Computed values

CaF2-type NiSi2 (under 8 GPa pressure) was studied in PBEsol, where its DOS near EF (about ±0.2 eV) equals 0.292 states/eV per atom and its Fermi velocity averaged over the Fermi surface equals 6.273 10⁵ m/s.
Zr2Hf3N5 (R-3m) (-0.5% isotropic strain within the (0001) plane) was studied in vdW-DF-C09, where its DOS near EF (about ±0.2 eV) equals 0.320 states/eV per atom, its E_strain equals 0.819 meV atom⁻¹ and its mean in-plane stress σ∥ (positive = tensile) equals -2.370 GPa.
Ni3Cu3Sn2 (Pm) was studied in LDA, where its DOS near EF (about ±0.2 eV) equals 0.486 states/eV per atom.
Within PBE, AsAlNSb (P3m1) is found to have a DOS near EF (about ±0.2 eV) of 0.142 states/eV per atom.
HfTiSi2 (Cmmm) was studied in LDA (VWN), where its DOS near EF (about ±0.2 eV) equals 0.496 states/eV per atom and its Fermi velocity averaged over the Fermi surface equals 4.008 10⁵ m/s.
Bi2LiNaO6 (Cmmm) (lattice parameters set to NaLiNb2O6 values) was studied in PBEsol, where its DOS near EF (about ±0.2 eV) equals 0.023 states/eV per atom.
TaW3 (Fm-3m) was studied in r2SCAN, where its DOS near EF (about ±0.2 eV) equals 0.378 states/eV per atom and its Fermi velocity averaged over the Fermi surface equals 7.868 10⁵ m/s.
TaW (P4/mmm) was studied in PBEsol, where its DOS near EF (about ±0.2 eV) equals 0.712 states/eV per atom and its Fermi velocity averaged over the Fermi surface equals 6.663 10⁵ m/s.
Within PBEsol, CuIn2 (Fm-3m) is found to have a DOS near EF (about ±0.2 eV) of 0.332 states/eV per atom and a Fermi velocity averaged over the Fermi surface of 12.79 10⁵ m/s.
Within PBE, MnCuCd2 (P4/mmm) (-1.2% biaxial strain in the (001) plane) is found to have a DOS near EF (about ±0.2 eV) of 0.620 states/eV per atom, a degree of spin polarisation around EF of -50.03 %, a largest local magnetic moment (spin contribution) of 3.724 μ_B and a mean in-plane stress σ∥ (positive = tensile) of -0.203 GPa.
Within LDA (VWN), GaBPSb (Pmm2) is found to have a DOS near EF (about ±0.2 eV) of 0.381 states/eV per atom and a Fermi velocity averaged over the Fermi surface of 7.041 10⁵ m/s.
Nb3W4Ta (Cmmm) was studied in AM05, where its DOS near EF (about ±0.2 eV) equals 0.664 states/eV per atom.
PdCoSi2 (P21) (-2.4% axial strain in the [100] direction) was studied in r2SCAN, where its DOS near EF (about ±0.2 eV) equals 0.396 states/eV per atom, its E_strain equals 3.285 meV atom⁻¹ and its uniaxial tensile stress (negative in compression) equals -3.603 GPa.
Within revTPSS, Ti2TaAl3 (Pmmm) (+3% biaxial strain in the (100) plane, other dimensions held) is found to have a DOS near EF (about ±0.2 eV) of 0.670 states/eV per atom.
Within PW91, SiGa (I-4m2) is found to have a DOS near EF (about ±0.2 eV) of 0.404 states/eV per atom and a Fermi velocity averaged over the Fermi surface of 12.04 10⁵ m/s.
L21 SnFeRu2 was studied in WC, where its DOS near EF (about ±0.2 eV) equals 0.588 states/eV per atom, its Fermi velocity averaged over the Fermi surface equals 3.564 10⁵ m/s, its degree of spin polarisation around EF equals 58.89 % and its largest local magnetic moment (spin contribution) equals 3.081 μ_B. Measurements on SnFeRu2 (Fm-3m) find an ordered moment of 3.16 μB (for Fe, at 15 K, by neutron diffraction, on a powder).
Within r2SCAN, Al2CoRu (P4/mmm) (under 3 GPa pressure) is found to have a DOS near EF (about ±0.2 eV) of 0.430 states/eV per atom and a Fermi velocity averaged over the Fermi surface of 4.973 10⁵ m/s.
Sn2CuAg2Ni3 (Pmm2) ((001) plane strained biaxially by +3%, remaining dimensions unchanged) was studied in LAK, where its DOS near EF (about ±0.2 eV) equals 0.515 states/eV per atom.
WTi3Si2Ge2 (Pmm2) was studied in PBE, where its DOS near EF (about ±0.2 eV) equals 0.511 states/eV per atom.
L12 Ag3Mg was studied in AM05, where its DOS near EF (about ±0.2 eV) equals 0.278 states/eV per atom and its Fermi velocity averaged over the Fermi surface equals 12.41 10⁵ m/s.
SnGe3 (P-4m2) was studied in PBEsol+SOC (remark: doubtful), where its DOS near EF (about ±0.2 eV) equals 0.059 states/eV per atom.
Within LAK, Ga4As3Bi (Pmm2) (remark: doubtful) is found to have a DOS near EF (about ±0.2 eV) of 0.005 states/eV per atom.
VTi2CrC4 (C2/m) (-1.6% isotropic strain within the (100) plane) was studied in LDA, where its DOS near EF (about ±0.2 eV) equals 0.436 states/eV per atom.
Within PBEsol, In2MoB2 (Imm2) is found to have a DOS near EF (about ±0.2 eV) of 0.317 states/eV per atom.